{"compound": "PbCdS2", "space_group": "P4/mmm", "system": "on the lattice of SnCdS2", "method": "rVV10", "bulk modulus [GPa]": 73}
{"compound": "orthorhombic ordered Zr0.25Ti0.75Si2", "space_group": "C222", "method": "SevenNet-l3i5 (machine-learned potential)", "cell volume per atom [Å³/atom]": 15}
{"compound": "tetragonal Cu2Co3Ni3", "space_group": "P-4m2", "method": "EAM (force field)", "VRH shear modulus G [GPa]": 72.03, "Young's modulus (Voigt–Reuss–Hill average) [GPa]": 189.0, "C11 [GPa]": 219.6, "C12 [GPa]": 141.8, "C13 [GPa]": 141.4, "C33 [GPa]": 218.9}
{"compound": "B1 AlN", "system": "-3% biaxial strain in (001), no Poisson relaxation", "method": "PBEsol+D3(BJ)", "elastic strain energy [meV atom⁻¹]": 35.03, "avg. in-plane stress (+ = tension) [GPa]": -24.02}
{"compound": "SnSi3O8", "space_group": "P-4m2", "method": "rSCAN", "remark": "doubtful", "hole effective mass (harmonic mean over directions) [m_0]": 2.319}
{"compound": "zinc-blende GaN", "space_group": "F-43m", "method": "TASK", "calculated bandgap energy [eV]": 2.7, "experiment": "band gap = 3.3 eV (zincblende, 0 K, direct)"}
{"compound": "ZnGeCl6", "system": "nanosheet", "method": "DFT-PBEsol", "remark": "doubtful", "hole effective mass (harmonic mean over directions) [m_0]": 1.949}
{"compound": "trigonal AlB5N4P2", "space_group": "P3m1", "method": "PBE+D3(BJ)", "cell volume per atom [Å³/atom]": 11}
{"compound": "monoclinic WN", "space_group": "C2/m", "method": "DFT-PBEsol", "E_f [eV/atom]": -0.3, "experiment": "WN (δ, WC-type, P-6m2): formation enthalpy = -24.5 kJ/mol (298 K)"}
{"compound": "rhombohedral CdCl2", "space_group": "R-3m", "method": "rev-vdW-DF2", "bulk modulus [GPa]": 22}
{"compound": "orthorhombic Mn2FeCoNi12", "space_group": "Pmmm", "method": "DFT (LDA)", "remark": "doubtful: it includes the strain energy of another functional's geometry", "E_f [eV/atom]": 0.0}
{"compound": "BiSbSe2Te", "space_group": "P2/m", "method": "rev-vdW-DF2", "hole effective mass (harmonic mean over directions) [m_0]": 0.152}
{"compound": "hexagonal ordered W0.5Mo0.5S2", "space_group": "P-6m2", "system": "ε_biax = -1.5% in the (0001) plane", "method": "B3PW91", "calculated smallest valence-to-conduction band gap at the same k-point [eV]": 2.810, "experiment": "unstrained W0.5Mo0.5S2 (alloy, P63/mmc): smallest direct gap = 1.92 eV (80 K, reflectance)"}
{"compound": "orthorhombic Fe4Co3Ni", "space_group": "Cmmm", "system": "under uniaxial strain of +1.5% in the [010] direction", "method": "DFT-PBE", "longest Ni bond length in the first coordination shell [Å]": 2.857, "mean strain normal to the load axis [%]": -0.636}
{"compound": "orthorhombic LiMnSnO4", "space_group": "Pmc21", "system": "ferromagnetic order", "method": "revTPSS", "largest single-site spin moment (m_max) [Bohr magnetons]": 3.681}
{"compound": "8H-SiC", "space_group": "P63mc", "system": "+3% biaxial strain in the (0001) plane, other dimensions held", "method": "DFT-PBEsol", "elastic strain energy [meV atom⁻¹]": 32.92, "avg. in-plane stress (+ = tension) [GPa]": 15.92}